According to PET-MAD-S 1.6 (machine-learned potential), TlInSSe in P4/mmm ((100) in-plane biaxial strain of +3.6%) has an average volume per atom of 25.8 Å³/atom.
Experimentally, unstrained NbNO (P21/c) has a volume of 10.65 Å³/atom (diffraction). According to PET-OMat-S (machine-learned potential), NbNO in I4<sub>1</sub>md (+2% uniaxial deformation along [110]) has an average volume per atom of 13.7 Å³/atom.
According to MACE-MPA-0 (machine-learned potential), LiBiSe2 in R3m (remark: doubtful: it relaxed to a cell whose proportions differ from the given one's by over 8%) has an average volume per atom of 31.8 Å³/atom.
At the MACE-MPA-0 (machine-learned potential) level, CaMg in R-3m (C2/m-type ordering) shows an average volume per atom of 32.7 Å³/atom.
When SiC (P63mc) is measured, the volume is 10.36 Å³/atom (6-layer polytype, diffraction). According to AM05, 6H-carborundum has an average volume per atom of 10.3 Å³/atom.
According to PET-OMat-S (machine-learned potential), MnWF<sub>6</sub> in R-3 has an average volume per atom of 16.7 Å³/atom.
According to SevenNet-l3i5 (machine-learned potential), Co<sub>4</sub>Pd in Cmcm (-3% uniaxial deformation along [100]) has an average volume per atom of 12.0 Å³/atom.
At the SevenNet-0 (machine-learned potential) level, InAg<sub>3</sub>O<sub>2</sub> in R-3m (under 7.5 GPa) shows an average volume per atom of 16.9 Å³/atom.
At the PBE level, FeCu3Al2 in Pnma shows an average volume per atom of 12.8 Å³/atom.
When HgBr2 (Cmc21) is measured, the volume is 32.73 Å³/atom (diffraction). At the LDA level, mercury dibromide (HgBr<sub>2</sub>) in P4<sub>2</sub>/nmc shows an average volume per atom of 30.4 Å³/atom.
According to MACE-MPA-0+D3(BJ) (machine-learned potential), MgZnAl<sub>4</sub>O<sub>8</sub> in F-43m ((001) in-plane biaxial strain of +1.2%) has an average volume per atom of 9.6 Å³/atom.
When unstrained Li2S (Fm-3m) is measured, the volume is 15.62 Å³/atom (diffraction). According to WC, antifluorite dilithium sulfide ((001) in-plane biaxial strain of -2%) has an average volume per atom of 15.1 Å³/atom.
According to PET-OMat-S+D3(BJ) (machine-learned potential), ε-iron monosilicide in P2<sub>1</sub>3 has an average volume per atom of 10.7 Å³/atom.
According to PBE+D3(BJ), MoSeTe in P6<sub>3</sub>mc ((0001) in-plane biaxial strain of -1%) has an average volume per atom of 21.5 Å³/atom.
At the PBEsol level, Mg<sub>2</sub>HgSTe<sub>2</sub> in P3m1 (remark: doubtful) shows an average volume per atom of 30.0 Å³/atom.
At the r2SCAN+rVV10 level, Ag<sub>2</sub>ClF in P4/mmm shows an average volume per atom of 17.7 Å³/atom.
At the rigid-ion Morse (force field) level, Sr<sub>2</sub>ZrTiO<sub>6</sub> in Amm2 (remark: doubtful) shows an average volume per atom of 13.3 Å³/atom.
In the lab, unstrained CaTiO3 (Pnma) shows a volume of 11.18 Å³/atom (298 K, diffraction). According to r²SCAN, orthorhombic calcium titanium trioxide in Pnma ((001) in-plane biaxial strain of -1%) has an average volume per atom of 11.1 Å³/atom.
At the rigid-ion Morse (force field) level, Mg<sub>2</sub>TiSiO<sub>6</sub> in R3 (+2% uniaxial deformation along [0001]) shows an average volume per atom of 10.0 Å³/atom.
According to LDA, WReTe4 in P-6m2 (at 1.5 GPa) has an average volume per atom of 23.1 Å³/atom.
At the PBE level, Mg<sub>2</sub>GeSiN<sub>4</sub> in Pc shows an average volume per atom of 11.4 Å³/atom.
According to PBE, Ba<sub>2</sub>Hf<sub>2</sub>Bi<sub>3</sub>Br<sub>3</sub> in P-6m2 has an average volume per atom of 34.6 Å³/atom.
In experiments on NaMnAs (P4/nmm), the volume is 20.87 Å³/atom (diffraction). At the PET-OMat-S (machine-learned potential) level, NaMnAs in P4/nmm shows an average volume per atom of 18.6 Å³/atom.
According to MACE-MPA-0 (machine-learned potential), ordered Hf<sub>0.75</sub>Zr<sub>0.25</sub>O<sub>2</sub> in Immm has an average volume per atom of 12.9 Å³/atom.
According to r²SCAN, LiNbO3-type zinc metagermanate has an average volume per atom of 9.5 Å³/atom.
As measured, unstrained LaPt5 (P6/mmm) has a volume of 18.42 Å³/atom (diffraction). According to optB88-vdW, LaPt<sub>5</sub> in P6/mmm (-1.6% uniaxial deformation along [1-100]) has an average volume per atom of 19.1 Å³/atom.
At the PBE level, NaY<sub>2</sub>Zn<sub>8</sub>In in Pmm2 shows an average volume per atom of 19.4 Å³/atom.
According to PBEsol, MgZnSnO<sub>4</sub> in Imma has an average volume per atom of 11.4 Å³/atom.
At the PBEsol level, Ti<sub>6</sub>CN<sub>5</sub> in P2/m shows an average volume per atom of 9.4 Å³/atom.
According to PET-OMat-S (machine-learned potential), TiWO5 in Amm2 (+1.5% uniaxial strain along [001]) has an average volume per atom of 13.6 Å³/atom.
According to PET-OMat-S (machine-learned potential), CuCrTe<sub>2</sub> in P-3m1 has an average volume per atom of 21.6 Å³/atom.
In the lab, unstrained BiI (C2/m) shows a volume of 39.78 Å³/atom (diffraction). At the PBE+D3(BJ) level, β-bismuth(I) iodide in C2/m (+2% uniaxial deformation along [100]) shows an average volume per atom of 39.9 Å³/atom.